* monoclinic LiH$_3$Se$_2$O$_6$ (Pc, No. 7), geometry optimized with r2SCAN: mBJ computed band gap 5.67 eV; vs measured: optical gap 4.9 eV (single crystal, 293 K, optical absorption edge)
* alpha-MgH$_2$, geometry optimized with r2SCAN: HSE06 hybrid DFT computed band gap 4.83 eV
* demicheleite-(Br) (BiSBr): MS2 computed band gap 2.25 eV; vs measured: optical gap 1.96 eV (optical absorption)
* pyrite-type MnSe$_2$, geometry optimized with r2SCAN: PBE0 computed band gap 2.29 eV
* spinel-type K$_2$HgC$_4$N$_4$: rVV10 computed band gap 5.72 eV
* TlCr5Se8 (C2/m): B3LYP computed band gap 1.38 eV
* triclinic Ba$_2$B$_{10}$O$_{17}$ (P$\bar{1}$, No. 2), geometry optimized with r2SCAN: evGW0 computed band gap 9.37 eV
* rock-salt SrO (Fm-3m): HSE06+D3 computed band gap 4.79 eV; vs measured: band gap 6.0 eV
* zero-dimensional perovskite PbCs$_4$Br$_6$ (R$\bar{3}$c, No. 167), geometry optimized at the r²SCAN+rVV10 level: HLE17 computed band gap 4.64 eV; vs measured: optical gap 3.94 eV (single crystal, 295 K, optical absorption)
* monoclinic Zn$_2$MoO$_7$Te (P2$_1$, No. 4), geometry optimized with r2SCAN: LC-ωPBE computed band gap 10.14 eV
* Ag7PbP3S12 (P21/c), on the r2SCAN structure: PBEsol-1/2 computed band gap 2.69 eV; vs measured: Ag7PbP3S12 (monoclinic): band gap 2.09 eV
* orthorhombic Bi$_2$I$_4$O$_{13}$ (P2$_1$2$_1$2$_1$, No. 19), geometry optimized with r2SCAN: DD-r2SCANH with r2SCAN's spin-orbit coupling computed band gap 4.89 eV
* CsTa3O6(SeO3)2 (P-3m1, No. 164), single point on the r2SCAN geometry: HISS computed band gap 4.96 eV
* hexagonal CuH (P6$_3$mc, No. 186): revPBE+D3 computed band gap 0.63 eV
* rhombohedral Ce$_{15}$B$_8$N$_{25}$ (R$\bar{3}$c, No. 167), geometry optimized with r2SCAN: HISS computed band gap 1.13 eV
* monoclinic SrHI$_3$O$_9$ (P2$_1$/c, No. 14), geometry optimized with r2SCAN: r2SCAN0 computed band gap 5.59 eV
* cubic BAs, geometry optimized with r2SCAN: QSGW with the vertex computed band gap 2.14 eV; vs measured: band gap 1.8 eV (approximate value)
* orthorhombic Sn$_2$BaS$_5$ (Pccn, No. 56), geometry optimized at the r²SCAN+rVV10 level: DD-RSH-CAM with spin-orbit coupling computed band gap 2.90 eV; vs measured: Sn2BaS5 (orthorhombic): band gap 2.35 eV (single crystal, approximate value)
* orthorhombic BaV$_2$O$_6$·H$_2$O (P2$_1$2$_1$2$_1$, No. 19), geometry optimized with r2SCAN: TASK computed band gap 3.91 eV
* monoclinic CdBi$_2$S$_4$ (C2/m, No. 12): PBE0 computed band gap 2.82 eV
* cubic PdErSb (F$\bar{4}$3m, No. 216): vdW-DF3-opt2 (remark: 4f levels left out) computed band gap 0.20 eV; vs measured: band gap 0.28 eV (polycrystal, Arrhenius slope of high-temperature resistivity)
* orthorhombic HgYCsSe$_3$ (Cmcm, No. 63): HSEsol computed band gap 2.31 eV; vs measured: band gap 2.54 eV (orthorhombic, single crystal, (001) face, measured on (001) crystal face)
* cubic K$_2$CdC$_4$N$_4$ (Fd$\bar{3}$m, No. 227): PBE0 computed band gap 8.49 eV
* ilmenite TiCoO$_3$, r2SCAN+U relaxed structure: B3LYP computed band gap 3.81 eV; vs measured: band gap 2.2 eV
* hexagonal MnHoO$_3$ (P6$_3$cm, No. 185): SCAN (remark: 4f levels left out) computed band gap 1.26 eV; vs measured: optical gap 1.35 eV (powder, absorption edge)
* BeTe (F-43m), on the r2SCAN structure: r2SCAN0 computed band gap 3.55 eV; vs measured: band gap 2.8 eV (indirect)
* Sn2Ta2O7 (Fd-3m), on the r2SCAN structure: r2SCAN0 computed band gap 3.14 eV
* monoclinic Sb$_5$O$_7$I (P2$_1$/c, No. 14), geometry optimized at the r²SCAN+rVV10 level: r2SCAN0 computed band gap 4.50 eV; vs measured: optical gap 3.3 eV (2MC, single crystal, 298 K, optical absorption edge)
* gamma-WO$_3$: HSEsol computed band gap 2.72 eV; vs measured: band gap 2.8 eV (approximate)
* defect chalcopyrite Ga$_2$CdS$_4$ (I$\bar{4}$, No. 82), geometry optimized with r2SCAN: TASK computed band gap 3.70 eV; vs measured: band gap 3.44 eV (single crystal, photoelectric measurements)
* Nd3Te4 (I-43d): r2SCANh (remark: 4f levels left out) computed band gap 0.00 eV
* monoclinic KSi$_2$P$_3$ (C2/c, No. 15), geometry optimized with r2SCAN: CAM-B3LYP computed band gap 4.47 eV